When PtMg2O4 (Cmmm, No. 65) is calculated with r²SCAN (remark: without LO-TO splitting), the ω_max(Γ) is 597 cm⁻¹. When ordered Al0.5In0.5S (R3m, No. 160) is calculated with GGA-PBEsol (remark: without LO-TO splitting), the ω_max(Γ) is 397 cm⁻¹. When Ca2CdAsBi (Cmc2_1, No. 36) is calculated with MACE-MPA-0 (machine-learned potential) (remark: without LO-TO splitting), the ω_max(Γ) is 222 cm⁻¹. We ran MACE-MPA-0 (machine-learned potential) on In5N3P2 (R3m) (remark: without LO-TO splitting) and found that its ω_max(Γ) is 527 cm⁻¹. We ran HSE06+D3 on Kr (P6_3/mmc, No. 194) (remark: without LO-TO splitting) and found that its ω_max(Γ) is 39 cm⁻¹. In the lab, unstrained AlAs (zinc blende, F-43m) shows a highest zone-centre phonon of 363 cm⁻¹ (Raman). We ran GGA-PBEsol on wurtzite AlAs (-1% uniaxial strain parallel to [0001]) (remark: without LO-TO splitting) and found that its ω_max(Γ) is 361 cm⁻¹. When CsTaBr6 (R-3) is calculated with WC (remark: without LO-TO splitting), the ω_max(Γ) is 232 cm⁻¹. When CuCo3 (P6_3/mmc, No. 194) is calculated with EAM (force field) (remark: without LO-TO splitting), the ω_max(Γ) is 310 cm⁻¹. When TaMoNiAl (F-43m) is calculated with EAM (force field) (remark: without LO-TO splitting), the ω_max(Γ) is 237 cm⁻¹. We ran GGA-PBEsol on AlGa2Ni4Gd (R-3m, No. 166) (remark: without LO-TO splitting) and found that its ω_max(Γ) is 396 cm⁻¹. We ran PET-MAD-S 1.6 (machine-learned potential) on AlCdAgTe3 (Cm, No. 8) (remark: without LO-TO splitting) and found that its ω_max(Γ) is 323 cm⁻¹. When BeZnSeTe (Pmm2) is calculated with GGA-PBEsol (remark: without LO-TO splitting), the ω_max(Γ) is 488 cm⁻¹. When Pt2VLi (P4/mmm, No. 123) is calculated with MACE-MPA-0 (machine-learned potential) (remark: without LO-TO splitting), the ω_max(Γ) is 435 cm⁻¹. When WCrB4 (P6/mmm, No. 191) is calculated with PET-OMat-S (machine-learned potential) (remark: without LO-TO splitting), the ω_max(Γ) is 885 cm⁻¹. When Cu2AgAsSe4 (I-42m, No. 121) is calculated with SevenNet-l3i5 (machine-learned potential) (remark: without LO-TO splitting), the ω_max(Γ) is 203 cm⁻¹. When CuW2Ta2 (I4/mmm, No. 139) is calculated with GGA-PBEsol (remark: without LO-TO splitting), the ω_max(Γ) is 204 cm⁻¹. We ran SevenNet-l3i5 (machine-learned potential) on Pt8CoFe2 (C2/m, No. 12) (remark: doubtful: it relaxed to a cell whose proportions differ from the given one's by over 8%; without LO-TO splitting) and found that its ω_max(Γ) is 240 cm⁻¹. When AgZrHf (I4mm, No. 107) is calculated with GGA-PBEsol (remark: without LO-TO splitting), the ω_max(Γ) is 187 cm⁻¹. When IrVTa5Sb (Pmm2, No. 25) is calculated with SevenNet-l3i5 (machine-learned potential) (remark: without LO-TO splitting), the ω_max(Γ) is 229 cm⁻¹. We ran GGA-PBEsol on RbUO3Cl (P21/m) (+2% uniaxial strain along [100]) (remark: without LO-TO splitting) and found that its ω_max(Γ) is 817 cm⁻¹. When SnMgGeO5 (C2/c, No. 15) is calculated with SevenNet-l3i5 (machine-learned potential) (remark: without LO-TO splitting), the ω_max(Γ) is 784 cm⁻¹. We ran GGA-PBEsol on Au3PS4 (P-43m, No. 215) (remark: without LO-TO splitting) and found that its ω_max(Γ) is 405 cm⁻¹. When Ga3PtFe2 (P4/mmm, No. 123) is calculated with SevenNet-0 (machine-learned potential) (remark: without LO-TO splitting), the ω_max(Γ) is 201 cm⁻¹. When C8H9NSe (P-1, No. 2) (under an applied pressure of 1.5 GPa) is calculated with r²SCAN+D3(BJ) (remark: without LO-TO splitting), the ω_max(Γ) is 3275 cm⁻¹.